crystal  symmetry  case  theory  remark  result  measured
Co2FeSi  P42/mmc  -  DFT-r2SCAN  doubtful: it includes the strain energy of another functional's geometry  ΔEf -0.32 eV per atom  Co2FeSi (Fm-3m): formation enthalpy = -154 kJ/mol (powder, 298 K, high-temperature direct synthesis calorimetry)
C7H10NO5P  P-1  at 2 GPa  rVV10  without LO-TO splitting  ω_max(Γ) 3172 1/cm  -